compound & space group & system & theory & result & expt. \\
\hline
delafossite-type CuNbN2 & - & - & HSE & calculated energy gap 1.28 eV & optical gap = 1.3 eV (optical absorption onset) \\
VCrFe4 & F-43m & - & PET-OMat-S (machine-learned potential) & B0 139 GPa & - \\
indium monotelluride & Fm-3m & uniaxial strain ε = -2% along [110] & r²SCAN & calculated energy gap 0.00 eV & unstrained InTe (tetragonal TlSe-type, I4/mcm): band gap = 0.4 eV (77 K, scanning tunnelling spectroscopy) \\
ordered Sb2S1.5SeTe0.5 & P3m1 & uniaxial strain ε = -0.75% along [1-100] & GW (G0W0 from HSE06) & calculated lowest direct band-gap energy E_dir 0.819 eV & - \\
Cu2HgSnS4 & Ama2 & - & SCAN+rVV10 & calculated energy gap 0.00 eV & Cu2HgSnS4 (I-42m): band gap = 0.83 eV (powder, UV/Vis/NIR diffuse reflectance) \\
ordered BiGaSe1.5Te1.5 & R3m & in the Bi2Sb2Se3Te3 lattice & HSE & calculated energy gap 0.53 eV & - \\
K2PdF3Cl & Amm2 & - & HSE & absorption edge at α = 10 μm⁻¹ 6.004 eV; reflectivity R(λ = 589 nm) 4.999 %; optical constant n at 589 nm 1.576; imaginary refractive index (589 nm) 0.000; imaginary refractive index (193 nm) 1.086 & - \\
SrAsH & R3m & - & vdW-DF-cx & cell volume per atom 21.8 Å3/atom & - \\
SrCaZnP2 & Cmc21 & - & GLLB-SC & electron effective mass m* 0.35 m_0 & - \\
YSc4Ir5 & P4/mmm & (001)-plane biaxial strain: +0.8% & PET-OMat-S (machine-learned potential) & cell volume per atom 17.6 Å3/atom & - \\
C4H7BrClNS2 & Cc & at 2 GPa & DFT-LDA & calculated lowest direct band-gap energy E_dir 2.244 eV & - \\
ordered Mg0.5Zn0.5In2O4 & Amm2 & - & MACE-MPA-0+D3(BJ) (machine-learned potential) & cell volume per atom 11.8 Å3/atom & - \\
SrMoNO2 & P4/mmm & - & optB88-vdW & electronic DOS in a window of about ±0.2 eV centered on the Fermi energy 0.226 states/eV per atom & - \\
Zr2TiRh3 & Immm & - & r²SCAN & ΔHf -0.89 eV/atom & - \\
V3NbW2Ag2 & Pmm2 & at 3 GPa & r2SCAN+D3(BJ) & cell volume per atom 15.1 Å3/atom & - \\
UCuGa & P63/mmc & - & PBEsol+SOC & electronic DOS in a window of about ±0.2 eV centered on the Fermi energy 1.460 states/eV per atom; largest atomic spin magnetic moment 2.056 Bohr magnetons; maximum absolute m_orb over all atomic sites 0.867 Bohr magnetons & - \\
Ta2TiMoSi4 & Pmm2 & uniaxial strain ε = -0.5% along [010] & r²SCAN & unit cell dimension a 3.000 Å; unit-cell parameter b 7.873 Å; unit-cell parameter c 5.179 Å; mass density 8.389 g/cm³; average nearest-neighbour interatomic distance 2.584 Å; minimum distance from Mo to its nearest neighbors 2.550 Å & - \\
SrAgAs & P63/mmc & - & MGGAC & calculated energy gap 0.70 eV & - \\
CeP5 & P21/m & - & HSE & electronic DOS in a window of about ±0.4 eV centered on the Fermi energy 0.082 states/eV per atom; spin polarization P close to the Fermi level -13.52 %; largest atomic spin magnetic moment 0.935 Bohr magnetons & - \\
V4CoNi3Si4 & Pmm2 & at 2 GPa & GGA-PBEsol & cell volume per atom 13.1 Å3/atom & - \\
Cs2NaMnH6 & P-3m1 & (0001)-plane biaxial strain: -1.5% & PBEsol+DMFT & highest long-lived on-site d-electron moment in the paramagnetic (PM) phase 2.246 Bohr magnetons; largest instantaneous d-electron local moment 2.524 Bohr magnetons & - \\
CsInCl3 & R-3 & - & TASK & calculated lowest direct band-gap energy E_dir 2.793 eV & CsInCl3 (charge-ordered distorted double perovskite, I4/m): optical gap = 3.0 eV (300 K, optical absorbance) \\
Ru3Ni & Imm2 & - & DFT-LDA & calculated energy gap 0.00 eV & - \\
Ga4B3P7 & Imm2 & - & GGA-PBEsol & cell volume per atom 16.0 Å3/atom & - \\